Calculated properties

1. Sr3PbO4 (Pm-3m): HSE06 volume 17 Å³ per atom
2. AlNF (C2/m), using the InNF cell parameters: rVV10 hole mass (harmonic mean over directions) 0.908 m_e
3. Cd6BeS3Te4 (R3m): PBEsol formation energy -0.4 eV per atom
4. CaMnSb2 (P4/nmm), under biaxial strain of +1.5% in the (001) plane: r²SCAN largest spin moment on one atom 4.096 μB, energy relative to the unstrained cell 4.191 meV/atom, mean in-plane stress, positive in tension 1.649 GPa
5. La2ScAlO6 (C2/m): PBEsol mean electron effective mass 0.95 electron masses
6. Zr7Mo (I4/mmm): r²SCAN volume 22 Å³ per atom
7. AgAu (Pmma): PBEsol density of states within about 0.2 eV of the Fermi level 0.285 states/eV per atom, mean Fermi velocity 10.89 10⁵ m/s
8. CuAl3As2S2 (P-4m2), using the CuAl3As2Se2 cell parameters: PBEsol elastic constant C33 84.56 GPa, elastic constant C44 43.90 GPa, Poisson's ratio (Hill average) 0.231, longitudinal speed of sound in a polycrystal 5.497 km/s, transverse speed of sound in a polycrystal 3.253 km/s, elastic Debye temperature 382.1 K
9. Y2Ni4AlGe3 (P-4m2), -1.5% axial strain in the [100] direction: HISS theoretical band gap 0.0 eV
10. BaRuPF (P4/nmm): revTPSS theoretical band gap 0.0 eV
11. tungsten trioxide (WO3) (Pm-3m), at 10 gigapascals: r²SCAN theoretical band gap 1.0 eV [expt.: WO3 (P21/c): band gap 2.7 eV (n-type)]
12. Zr6ZnBi2 (P-62m): r²SCAN formation energy -0.4 eV per atom
13. CaVCrB6 (Imm2): PBEsol density of states within about 0.2 eV of the Fermi level 0.376 states/eV per atom
14. PdGa (Pm-3m): PET-OMAD-S (machine-learned potential) shear modulus (Hill average) 31.98 GPa, Young's modulus (Hill average) 89.37 GPa, elastic constant C11 166.3 GPa, elastic constant C12 134.4 GPa, elastic constant C44 50.73 GPa, Poisson's ratio (Hill average) 0.397
15. Cu3SbS4 (Amm2), atomic ordering with Ima2 symmetry: PBEsol (remark: doubtful: a label or description may not fit the structure that was computed) density of states within about 0.4 eV of the Fermi level 0.504 states/eV per atom, energy relative to the P-43m order 38.49 meV/atom
16. ScFe2Ga4 (I4/mmm), at 4 gigapascals: PBEsol change in volume -2.897 %
17. BaBiO3 (P-1): BEEF-vdW (remark: doubtful: it includes the strain energy of another functional's geometry) formation energy -1.9 eV per atom
18. TaVO5 (P-1): PBEsol formation energy -2.6 eV per atom
19. Ti2PtCuAl2 (P-6m2), -2.4% axial strain in the [1-100] direction: PBEsol density of states within about 0.2 eV of the Fermi level 0.862 states/eV per atom, energy relative to the unstrained cell 5.932 meV/atom, uniaxial stress, positive in tension -5.343 GPa
20. Pb3ZrTi2O9 (P4/mmm), at 1.5 gigapascals: r²SCAN change in volume -0.811 %
21. ZrTiSnS6 (R3), under biaxial strain of +2% in the (0001) plane: PET-MAD-S 1.6+D3(BJ) (machine-learned potential) energy relative to the unstrained cell 8.191 meV/atom, mean in-plane stress, positive in tension 3.005 GPa
22. Tl2TeCl4Br2 (I4/mmm): r²SCAN hole mass (harmonic mean over directions) 1.799 m_e
23. C26H26Br2N2Te3 (P-1): r2SCAN+D3(BJ) bulk modulus 11 GPa
24. Cr2B3 (Cmcm), -1% uniaxial strain along [010]: SevenNet-l3i5 (machine-learned potential) volume 8 Å³ per atom [expt.: unstrained Cr2B3 (Cmcm): volume 8.10 Å³/atom (diffraction)]
25. K2TeI2Br2 (Pmmn): HSE06 theoretical band gap 2.5 eV
26. VMnCoCu (Pmmm): PBEsol+DMFT largest lasting moment of a d shell in the paramagnet 1.433 μB, largest instantaneous moment of a d shell 2.406 μB, mass enhancement of the quasiparticles 2.465
27. Ba4Zn6TlSiSn8 (I-42m): PET-OMat-S (machine-learned potential) lowest optical phonon at the zone centre (negative if imaginary) 42.87 cm⁻¹
28. AgAlGeO4 (I-4), +2.4% (001) biaxial strain, out-of-plane dimension fixed: r²SCAN (remark: doubtful) hole mass (harmonic mean over directions) 5.565 m_e
29. Sc2Al3BN6 (R3), +1% biaxial strain in the (0001) plane: HSE06 theoretical smallest direct gap 4.620 eV
30. V6SnGe (Pm-3): HSE06 (remark: doubtful: the cells may be in different spin or electronic states, so their differences needn't come from the stated change) density of states within about 0.2 eV of the Fermi level 0.855 states/eV per atom
31. Ti2CrPt9 (P4/mmm), -3% biaxial strain in the (110) plane, other dimensions held: MACE-MPA-0 (machine-learned potential) energy relative to the unstrained cell 54.59 meV/atom, mean in-plane stress, positive in tension -20.73 GPa
32. ScHfSn (P4/nmm): PET-MAD-S 1.6 (machine-learned potential) volume 23 Å³ per atom